{"compound": "VN", "space_group": "Fm3̄m", "method": "MACE-MPA-0 (machine-learned potential)", "remark": "without LO-TO splitting", "highest optical phonon frequency at Γ [cm^-1]": 234}
{"compound": "PdTe2", "space_group": "P-3m1", "system": "-1% uniaxial strain along [1-100]", "method": "MACE-MPA-0 (machine-learned potential)", "remark": "without LO-TO splitting", "highest optical phonon frequency at Γ [cm^-1]": 155}
{"compound": "willemite-II Si₃N₄", "system": "ε_[001] = +2%, uniaxial", "method": "PBE", "remark": "without LO-TO splitting", "highest optical phonon frequency at Γ [cm^-1]": 901, "lab value": "unstrained Si3N4 (beta, P63/m): highest zone-centre phonon 1045 cm⁻¹ (ceramic, 300 K, micro-Raman)"}
{"compound": "Mg₂CdZnO₄", "space_group": "R3̄m", "method": "RPBE", "remark": "without LO-TO splitting", "highest optical phonon frequency at Γ [cm^-1]": 575}
{"compound": "InTe", "space_group": "P63/mmc", "system": "+0.8% uniaxial strain along [11-20]", "method": "CHGNet 0.3.0+D3(BJ) (machine-learned potential)", "remark": "without LO-TO splitting", "highest optical phonon frequency at Γ [cm^-1]": 176}
{"compound": "GaBNSb", "space_group": "P6̄m2", "system": "lattice parameters set to AlBNSb values", "method": "PBE+D3(BJ)", "remark": "without LO-TO splitting", "highest optical phonon frequency at Γ [cm^-1]": 937}
{"compound": "wurtzite AlN", "space_group": "P6₃mc", "system": "-0.5% isotropic strain within the (0001) plane", "method": "PBEsol", "remark": "without LO-TO splitting", "highest optical phonon frequency at Γ [cm^-1]": 720, "lab value": "AlN (F-43m): highest zone-centre phonon 646 cm⁻¹ (film, infrared spectroscopic ellipsometry)"}
{"compound": "WO3", "space_group": "Pm-3m", "system": "+1.2% uniaxial strain along [111]", "method": "PBEsol", "remark": "without LO-TO splitting", "highest optical phonon frequency at Γ [cm^-1]": 592}
{"compound": "ThNi₂", "space_group": "P6/mmm", "system": "lattice parameters set to ThCu₂ values", "method": "LDA", "remark": "without LO-TO splitting", "highest optical phonon frequency at Γ [cm^-1]": 152}
{"compound": "In₇GaTeSe₇", "space_group": "P3m1", "method": "PET-MAD-S 1.6+D3(BJ) (machine-learned potential)", "remark": "without LO-TO splitting", "highest optical phonon frequency at Γ [cm^-1]": 255}
{"compound": "sylvanite (AuAgTe₄)", "system": "ε_[010] = +0.75%, uniaxial", "method": "PBEsol", "remark": "without LO-TO splitting", "highest optical phonon frequency at Γ [cm^-1]": 170, "lab value": "unstrained AuAgTe4 (P2/c): highest zone-centre phonon 158 cm⁻¹ (300 K, polarized Raman)"}
{"compound": "IrSi₂", "space_group": "Fm3̄m", "system": "ε_[001] = +1.2%, uniaxial", "method": "optB88-vdW", "remark": "without LO-TO splitting", "highest optical phonon frequency at Γ [cm^-1]": 301}
{"compound": "Cu₂ClI", "space_group": "P4mm", "method": "MACE-MPA-0+D3(BJ) (machine-learned potential)", "remark": "without LO-TO splitting", "highest optical phonon frequency at Γ [cm^-1]": 192}
{"compound": "SnSi3Ge4", "space_group": "Amm2", "method": "GFN1-xTB (tight binding)", "remark": "without LO-TO splitting", "highest optical phonon frequency at Γ [cm^-1]": 338}
{"compound": "InGa₃N₃As", "space_group": "P3m1", "method": "PET-OMAD-S (machine-learned potential)", "remark": "without LO-TO splitting", "highest optical phonon frequency at Γ [cm^-1]": 645}
{"compound": "Zn₂SSe", "space_group": "P4̄m2", "system": "under biaxial strain of +1.5% in the (001) plane, other dimensions fixed", "method": "PBE", "remark": "without LO-TO splitting", "highest optical phonon frequency at Γ [cm^-1]": 258}
{"compound": "hcp Sc", "space_group": "P63/mmc", "system": "+2.25% biaxial strain in the (10-10) plane", "method": "r2SCAN", "remark": "without LO-TO splitting", "highest optical phonon frequency at Γ [cm^-1]": 217, "lab value": "unstrained Sc (P63/mmc): highest zone-centre phonon 230.5 cm⁻¹ (inelastic neutron scattering)"}
{"compound": "Cd2ZnTe3", "space_group": "I-4m2", "method": "LDA", "remark": "without LO-TO splitting", "highest optical phonon frequency at Γ [cm^-1]": 188}
{"compound": "Heusler FeNi₂Si", "method": "SevenNet-l3i5 (machine-learned potential)", "remark": "without LO-TO splitting", "highest optical phonon frequency at Γ [cm^-1]": 235}
{"compound": "ZrSi5C2Ge4", "space_group": "Cm", "method": "PET-OMat-S (machine-learned potential)", "remark": "without LO-TO splitting", "highest optical phonon frequency at Γ [cm^-1]": 653}
{"compound": "InAlSb2", "space_group": "P3m1", "system": "+0.75% uniaxial strain along [11-20]", "method": "r2SCAN", "remark": "without LO-TO splitting", "highest optical phonon frequency at Γ [cm^-1]": 309}
{"compound": "HfPtS4", "space_group": "P2/m", "system": "+1.5% biaxial strain in the (100) plane", "method": "SevenNet-0+D3(BJ) (machine-learned potential)", "remark": "without LO-TO splitting", "highest optical phonon frequency at Γ [cm^-1]": 336}
{"compound": "InGa2PAs2", "space_group": "I-4m2", "method": "LDA", "remark": "without LO-TO splitting", "highest optical phonon frequency at Γ [cm^-1]": 344}
{"compound": "TiNiZn₂", "space_group": "Fm3̄m", "method": "MACE-MPA-0 (machine-learned potential)", "remark": "without LO-TO splitting", "highest optical phonon frequency at Γ [cm^-1]": 247}
{"compound": "ZrTe", "space_group": "P6̄m2", "system": "under biaxial strain of +1.5% in the (0001) plane, other dimensions fixed", "method": "PBE", "remark": "without LO-TO splitting", "highest optical phonon frequency at Γ [cm^-1]": 193}
{"compound": "rocksalt TiN", "space_group": "Fm3̄m", "system": "+1.8% shear, axes [110] and [001]", "method": "PBE", "remark": "without LO-TO splitting", "highest optical phonon frequency at Γ [cm^-1]": 508}
{"compound": "Ga₃Al₃P₄As₂", "space_group": "Pmm2", "method": "PET-OMat-S (machine-learned potential)", "remark": "without LO-TO splitting", "highest optical phonon frequency at Γ [cm^-1]": 444}
{"compound": "GaAl₂As₃", "space_group": "P3m1", "system": "ε_[11̄00] = +1.6%, uniaxial", "method": "PBEsol", "remark": "without LO-TO splitting", "highest optical phonon frequency at Γ [cm^-1]": 367}
{"compound": "GeSnO4", "space_group": "Cmmm", "method": "PBEsol", "remark": "without LO-TO splitting", "highest optical phonon frequency at Γ [cm^-1]": 773}
{"compound": "Ag₃Cu₃SnBi", "space_group": "Pmm2", "method": "PET-OMat-S (machine-learned potential)", "remark": "without LO-TO splitting", "highest optical phonon frequency at Γ [cm^-1]": 174}
{"compound": "TaO₂F", "space_group": "P4/mmm", "system": "ε_[001] = -1.2%, uniaxial", "method": "PET-MAD-S 1.6 (machine-learned potential)", "remark": "without LO-TO splitting", "highest optical phonon frequency at Γ [cm^-1]": 527}
{"compound": "matlockite-type BaFI", "method": "PBEsol", "remark": "without LO-TO splitting", "highest optical phonon frequency at Γ [cm^-1]": 244}